formula & space group & case & experiment & method & result \\
\hline
SrLiAs & P6_3/mmc & - & - & DFT-PBEsol & a 4.464 Å; unit cell dimension c 8.040 Å; mass per unit volume 4.057 g/cm^3; mean nearest-neighbor separation 2.808 Å \\
Ru2Ni6Si3Ge & Pm & +1% biaxial strain in the (100) plane & - & DFT-r2SCAN & a 5.505 Å; unit cell dimension b 3.649 Å; unit cell dimension c 7.025 Å; mass per unit volume 8.370 g/cm^3; mean nearest-neighbor separation 2.307 Å; shortest Si–neighbor distance in the first coordination shell 2.246 Å \\
C6H11NO5 & P1 & uniaxial strain ∥ [010]: +0.5% & - & r2SCAN+D3(BJ) & a 5.382 Å; unit cell dimension b 5.818 Å; unit cell dimension c 6.499 Å; mass per unit volume 1.612 g/cm^3; mean nearest-neighbor separation 1.078 Å; shortest N–neighbor distance in the first coordination shell 1.036 Å \\
Zr3GeO8 & I-42m & pressure: 4.5 GPa & Zr3GeO8 (I-42m) at ambient pressure: a = 5.005, c = 10.452 Å (diffraction) & DFT-HSE06 & a 4.975 Å; unit cell dimension c 10.37 Å; mass per unit volume 6.138 g/cm^3; mean nearest-neighbor separation 1.931 Å; shortest O–neighbor distance in the first coordination shell 1.766 Å; distance from O to its farthest first-shell neighbor 2.150 Å \\
calcite-type InBO3 & R-3c & uniaxial strain ∥ [1-100]: +1% & unstrained InBO3 (R-3c): a = 4.822, c = 15.438 Å (296 K, diffraction) & DFT-r2SCAN & a 4.883 Å; unit cell dimension c 15.45 Å; mass per unit volume 5.458 g/cm^3; mean nearest-neighbor separation 1.538 Å; shortest In–neighbor distance in the first coordination shell 2.170 Å; distance from In to its farthest first-shell neighbor 2.184 Å \\
Ga6AlAsSb6 & R3m & biaxially strained by +1% in the (0001) plane & - & DFT-r2SCAN & a 4.344 Å; unit cell dimension c 73.34 Å; mass per unit volume 5.200 g/cm^3; mean nearest-neighbor separation 2.625 Å; shortest As–neighbor distance in the first coordination shell 2.462 Å; distance from As to its farthest first-shell neighbor 2.605 Å \\
YScGaN3 & Imm2 & at 10 GPa & - & DFT-r2SCAN & a 3.163 Å; unit cell dimension b 4.610 Å; unit cell dimension c 9.413 Å; mass per unit volume 5.943 g/cm^3; mean nearest-neighbor separation 2.171 Å; shortest Ga–neighbor distance in the first coordination shell 2.103 Å \\
Sc3Ru2Ga & P4/mmm & biaxially strained by -1% in the (001) plane & - & DFT-r2SCAN & a 3.226 Å; unit cell dimension c 9.777 Å; mass per unit volume 6.636 g/cm^3; mean nearest-neighbor separation 2.760 Å; shortest Sc–neighbor distance in the first coordination shell 2.715 Å; distance from Sc to its farthest first-shell neighbor 3.587 Å \\
In3Al3As4P2 & Cm & pressure: 0.5 GPa & - & DFT-r2SCAN & a 15.23 Å; unit cell dimension b 4.094 Å; unit cell dimension c 9.785 Å; mass per unit volume 4.455 g/cm^3; mean nearest-neighbor separation 2.455 Å; shortest In–neighbor distance in the first coordination shell 2.533 Å \\
CdCu7O8 & P3m1 & -0.5% biaxial strain in the (0001) plane & - & DFT-r2SCAN & a 3.148 Å; unit cell dimension c 21.77 Å; mass per unit volume 6.090 g/cm^3; mean nearest-neighbor separation 1.933 Å; shortest Cd–neighbor distance in the first coordination shell 2.161 Å; distance from Cd to its farthest first-shell neighbor 2.183 Å \\
MgAu5P & P4/mmm & - & - & DFT-PBEsol & a 4.158 Å; unit cell dimension c 7.010 Å; mass per unit volume 14.25 g/cm^3; mean nearest-neighbor separation 2.663 Å \\
Rb3KIn4Sb4H4 & R3m & - & - & DFT-HSE06 & a 9.193 Å; unit cell dimension c 20.04 Å; mass per unit volume 4.232 g/cm^3; mean nearest-neighbor separation 2.346 Å \\
MgSnBi2 & I-42d & pressure: 6 GPa & - & DFT-r2SCAN & a 6.429 Å; unit cell dimension c 12.78 Å; mass per unit volume 7.055 g/cm^3; mean nearest-neighbor separation 2.759 Å; shortest Mg–neighbor distance in the first coordination shell 2.739 Å; distance from Mg to its farthest first-shell neighbor 2.739 Å \\
ZrTi2Si2 & P4/mbm & uniaxial strain ∥ [001]: -2% & - & DFT-r2SCAN & a 6.967 Å; unit cell dimension c 3.323 Å; mass per unit volume 5.006 g/cm^3; mean nearest-neighbor separation 2.566 Å; shortest Zr–neighbor distance in the first coordination shell 2.765 Å; distance from Zr to its farthest first-shell neighbor 3.323 Å \\
CdPbMg2O4 & Pmm2 & - & - & r2SCAN+rVV10 & a 5.732 Å; unit cell dimension b 5.803 Å; unit cell dimension c 3.843 Å; mass per unit volume 5.615 g/cm^3; mean nearest-neighbor separation 2.062 Å \\
CsMnC3N3 & Fm-3m & uniaxial strain ∥ [111]: -1.5% & - & DFT-PBEsol & a 9.958 Å; mass per unit volume 3.578 g/cm^3; mean nearest-neighbor separation 1.566 Å; shortest N–neighbor distance in the first coordination shell 1.186 Å; distance from N to its farthest first-shell neighbor 1.186 Å; average transverse strain 0.676 % \\
ZrMo2O8 & P-3m1 & pressure: 1.5 GPa & ZrMo2O8 (phase not stated) at ambient pressure: density = 3.9 g/cm³ & rev-vdW-DF2 & a 6.025 Å; unit cell dimension c 4.865 Å; mass per unit volume 4.463 g/cm^3; mean nearest-neighbor separation 1.794 Å; shortest Mo–neighbor distance in the first coordination shell 1.715 Å; distance from Mo to its farthest first-shell neighbor 1.798 Å \\
ICl3 & P-1 & at 0.5 GPa & ICl3 (P-1): a = 5.48 Å (X-ray diffraction, on the paper's own axes); ICl3 (P-1) at ambient pressure: density = 3.202 g/cm³ (269 K) & HSE06+D3 & a 5.492 Å; unit cell dimension b 5.826 Å; unit cell dimension c 8.365 Å; mass per unit volume 3.114 g/cm^3; mean nearest-neighbor separation 2.432 Å; shortest I–neighbor distance in the first coordination shell 2.340 Å \\
Nb5WC3N3 & P3m1 & - & - & DFT-r2SCAN & a 2.979 Å; unit cell dimension c 17.21 Å; mass per unit volume 9.118 g/cm^3; mean nearest-neighbor separation 2.209 Å \\
Mg2CdSe2Te & Cmc2_1 & - & - & DFT-HSE06 & a 13.13 Å; unit cell dimension b 7.535 Å; unit cell dimension c 7.090 Å; mass per unit volume 4.227 g/cm^3; mean nearest-neighbor separation 2.629 Å \\
HfSbTe4 & C2/m & ordered, space group C2/m, 67% unlike pairs & - & r2SCAN+D3(BJ) & a 15.04 Å; unit cell dimension b 3.941 Å; unit cell dimension c 7.375 Å; mass per unit volume 7.042 g/cm^3; mean nearest-neighbor separation 2.902 Å \\
HfTi2Ga4 & Immm & pressure: 8 GPa & - & DFT-r2SCAN & a 3.100 Å; unit cell dimension b 4.038 Å; unit cell dimension c 17.31 Å; mass per unit volume 8.476 g/cm^3; mean nearest-neighbor separation 2.540 Å; shortest Hf–neighbor distance in the first coordination shell 2.821 Å \\
Pd8Ni3Pt & P1 & uniaxial strain ∥ [100]: -0.8% & - & DFT-PBEsol & a 5.175 Å; unit cell dimension b 5.401 Å; unit cell dimension c 6.904 Å; mass per unit volume 12.32 g/cm^3; mean nearest-neighbor separation 2.595 Å; shortest Pt–neighbor distance in the first coordination shell 2.574 Å \\
HfSn3S4Se2Te2 & Cm & biaxially strained by -1.6% in the (001) plane & - & r2SCAN+D3(BJ) & a 12.43 Å; unit cell dimension b 7.439 Å; unit cell dimension c 9.100 Å; mass per unit volume 5.786 g/cm^3; mean nearest-neighbor separation 2.615 Å; shortest Sn–neighbor distance in the first coordination shell 2.595 Å \\